DFT-PBEsol gives orthorhombic Ni3Ru5 in Pmm2 (ε_biax = -1.2% in the (001) plane) a volume of 12 Å³/atom.

PBE+D3(BJ) predicts that rhombohedral Hg2PbI6 in R3m (in the PbCd2I6 lattice) has a mean distance to the nearest neighbour of 3.099 Å and a mean distance from the Hg site to its 6 nearest neighbours of 3.043 Å.

DFT-PBE gives monoclinic ordered Ge0.25Si0.75O2 in C2 (remark: doubtful: it includes the strain energy of another functional's geometry) a formation energy of -2.4 eV/atom.

PBEsol+D3 gives MgZn3O4 in Pm (+1.5% biaxial strain in the (010) plane) a hole mass (harmonic mean over directions) of 0.623 m_e.

DFT-PBE gives hexagonal VEr3BeS7 in P6_3 a formation energy of -1.9 eV/atom.

DFT-PBEsol gives tetragonal FeSrCO2 in P4/mmm (under biaxial strain of +2.4% in the (100) plane, other dimensions fixed) (remark: doubtful) an energy relative to the unstrained cell of 13.49 meV/atom.

DFT-PBEsol predicts that PtPd2NiSi4 in P4mm (-1.2% biaxial strain in the (001) plane) has a strain normal to the (001) plane of 0.916 %.

DFT-PBE gives cubic Ni4Mg8B in Fd-3m a formation energy of -0.2 eV/atom.

DFT (LDA) predicts that TaC in P63/mmc (started as NiAs type) has a density of states within about 0.2 eV of the Fermi level of 0.421 states/eV per atom, a mean Fermi velocity of 4.677 10⁵ m/s, a shear modulus (Hill average) of 186.7 GPa, a Young's modulus (Hill average) of 471.0 GPa and an energy relative to the P-62m structure of -161.2 meV/atom. When TaC (Fm-3m) is measured, the shear modulus is 221 GPa and the Young's modulus is 560 GPa.

DFT-PBE predicts that rhombohedral Al2ScLaO6 in R3 has a formation energy of -3.2 eV/atom.

DFT-PBE gives monoclinic GaZn2Li2Sb in Pm (ε_biax = -2.4% in the (001) plane) a density of states within about 0.4 eV of the Fermi level of 0.160 states/eV per atom, an energy relative to the unstrained cell of 8.825 meV/atom and a mean in-plane stress, positive in tension of -3.332 GPa.

HSE06@PBE predicts that a two-dimensional crystal of NbAlAs2Br2 (in-plane strain: -0.8%, biaxial) (remark: doubtful) has an ionization potential of 5.4 eV.

DFT-r2SCAN gives Hf3CN2 in C2/m (C2/m order with 50% unlike pairs) a formation energy of -1.8 eV/atom.

DFT-r2SCAN predicts that Cs2Sr2BrCl5 in I4/mmm has a formation energy of -2.6 eV/atom.

DFT-r2SCAN predicts that monoclinic ordered Sn2Si0.5Ge0.5N4 in Pm has a lattice constant a of 8.494 Å, a lattice constant b of 3.273 Å, a lattice constant c of 8.536 Å, a density of 5.508 g/cm³, a mean distance to the nearest neighbour of 1.891 Å and a β of the conventional cell of 119.1 °.

DFT-PBEsol predicts that L11 PdPt in R-3m has a lattice constant a of 2.747 Å, a lattice constant c of 13.53 Å, a density of 17.00 g/cm³, a mean distance to the nearest neighbour of 2.747 Å, a shortest distance from Pt to its first shell of neighbours of 2.747 Å and a longest distance from Pt to its first shell of neighbours of 2.756 Å.

DFT-PBEsol predicts that cubic W2RbO6 in Fm-3m (ε_biax = -1.5% in the (001) plane) has a density of states within about 0.2 eV of the Fermi level of 0.141 states/eV per atom, an energy relative to the unstrained cell of 11.81 meV/atom and a mean in-plane stress, positive in tension of -9.777 GPa.

DFT-PBE gives wurtzite zinc(II) oxide a calculated band gap of 0.9 eV. In the lab, it shows a band gap of 3.2 eV (bulk).

optB88-vdW predicts that cubic ScLu4LiS8 in F-43m has a volume of 24 Å³/atom.

vdW-DF-cx predicts that a two-dimensional crystal of MoSSe (remark: without LO-TO splitting) has a highest zone-center phonon of 436 cm-1.

DFT-r2SCAN gives cubic PbZrO3 in Pm-3m a volume of 14 Å³/atom. Experiment gives PbZrO3 (Pbam) a volume of 14.27 Å³/atom (100 K, diffraction).

DFT-PBE predicts that orthorhombic NbZrHfN3 in Imm2 has a formation energy of -1.5 eV/atom.

DFT-PBEsol predicts that cubic titanium (Ti) in Fm-3m has a bulk modulus of 114 GPa. Experimentally, Ti (P63/mmc) has a bulk modulus of 105.1 GPa (300 K).

DFT-PBE gives tetragonal Ti2Na2Sb2O in I4/mmm (ε_biax = +1.2% in the (001) plane) a magnetic moment of 0.1 μB/atom.